Simulation summary

formula & symmetry & case & functional & remark & result & experiment \\
\hline
CH$_4$N$_2$S & #14 & at 8 gigapascals & rVV10 & - & mean atomic volume 9 Å3/atom & CH4N2S (P21/c) at ambient pressure: volume = 11.88 Å³/atom (diffraction) \\
rocksalt BaS & #225 & (111)-plane biaxial strain: +2.4%, cell clamped out of plane & G0W0+BSE & - & n$_{BSE}$(589 nm) 2.226 & unstrained BaS (B1, rock salt, Fm-3m): refractive index = 2.155 (at 589 nm) \\
C$_7$H$_4$Br$_2$S & #11 & - & HSE06+D3(BJ) & - & calculated bandgap 2.2 eV & - \\
PbSeS & #10 & - & r²SCAN & - & unit-cell parameter a 5.546 Å; cell length b 4.479 Å; c-axis lattice parameter 7.241 Å; theoretical density 5.892 g/cc; average nearest-neighbor distance 2.486 Å; cell angle beta (conventional cell) 94.16 deg & - \\
auricupride (AuCu$_3$) & - & - & r2SCAN-L & - & DOS within ~0.2 eV of E$_F$ 0.296 states/eV per atom & - \\
Ga$_8$Mn$_3$Hf & #156 & at 6 gigapascals & rSCAN & - & R at 589 nm 63.17 %; refractive index n (λ = 589 nm) 3.602; optical extinction coefficient at a wavelength of 589 nm 4.235; refractive index n (λ = 193 nm) 0.991; optical extinction coefficient at a wavelength of 193 nm 2.766 & - \\
Al$_5$GaP$_4$As$_2$ & #8 & - & r²SCAN & - & unit-cell parameter a 14.52 Å; cell length b 3.908 Å; c-axis lattice parameter 9.328 Å; theoretical density 3.119 g/cc; average nearest-neighbor distance 2.382 Å; cell angle beta (conventional cell) 105.8 deg & - \\
NiCoRu & #156 & - & SevenNet-0 (machine-learned potential) & - & bulk modulus B$_0$ 250 GPa & - \\
GdMn2Si2 & I4/mmm & -0.8% biaxial strain in the (001) plane & SevenNet-l3i5 (machine-learned potential) & - & mean atomic volume 16 Å3/atom & - \\
Ta$_2$YLaO$_8$ & #5 & -1% isotropic strain within the (001) plane & PBEsol & doubtful & directionally averaged hole effective mass (harmonic mean) 2.188 m_0 & - \\
Al$_2$CdO$_4$ & #111 & - & HSE06 & - & bulk modulus B$_0$ 115 GPa & - \\
TaNb5Mo6 & Immm & -3% biaxial strain in the (100) plane & r²SCAN & - & unit-cell parameter a 4.711 Å; cell length b 6.250 Å; c-axis lattice parameter 13.24 Å; theoretical density 10.40 g/cc; average nearest-neighbor distance 2.700 Å; minimum first-shell coordination distance d$_{min}$ of Ta 2.709 Å & - \\
Sr$_2$B$_2$SiO$_7$ & #113 & - & r²SCAN & - & calculated direct gap E$_g$,dir 5.957 eV & - \\
FeCo$_5$ & #65 & - & r2SCAN+rVV10 & - & magnetic moment per atom 2.0 μB per atom & - \\
SnHgSTe & #123 & at 2 gigapascals & r²SCAN & - & mean atomic volume 26 Å3/atom & - \\
TiCo4Pt & F-43m & - & PBEsol & - & aggregate compressional wave velocity V$_P$ 5.576 km/s; isotropic aggregate V$_S$ 2.817 km/s; elastic-constant Debye temperature T$_D$ 412.1 K & - \\
AlZn$_4$Hf$_5$ & #123 & - & PBEsol & - & enthalpy of formation -0.2 eV/atom & - \\
C$_2$N$_2$O$_6$S$_2$ & #15 & at 4.5 gigapascals & r2SCAN+D3(BJ)-ATM & - & calculated bandgap 4.1 eV & - \\
NiCoAs & #216 & - & MACE-MPA-0 (machine-learned potential) & - & elastic-constant Debye temperature T$_D$ 369.4 K & - \\
Y$_5$P & #166 & - & SevenNet-l3i5 (machine-learned potential) & without LO-TO splitting & ω$_{max}$(Γ) 303 cm⁻¹ & - \\
TiTe$_2$ & #205 & - & LDA & doubtful & mean atomic volume 25 Å3/atom & TiTe2 (P-3m1): volume = 26.76 Å³/atom (diffraction) \\
AlCo$_4$Nb & #216 & - & PBEsol+DMFT & - & largest local d moment surviving at long times in the paramagnet 0.249 μB; maximum equal-time d-shell moment 1.743 μB; m*/m$_{band}$ 1.457 & - \\
Al$_6$NbTi & #65 & - & PET-OMAD-S (machine-learned potential) & - & Voigt–Reuss–Hill shear modulus 87.26 GPa; VRH Young's modulus 206.3 GPa; Poisson's ratio (Voigt–Reuss–Hill average) 0.182; aggregate compressional wave velocity V$_P$ 7.472 km/s; isotropic aggregate V$_S$ 4.659 km/s; elastic-constant Debye temperature T$_D$ 611.3 K & - \\
AgAlSe2 & P-4m2 & - & HSE06 & - & mean atomic volume 25 Å3/atom & AgAlSe2 (I-42d): volume = 23.83 Å³/atom (diffraction) \\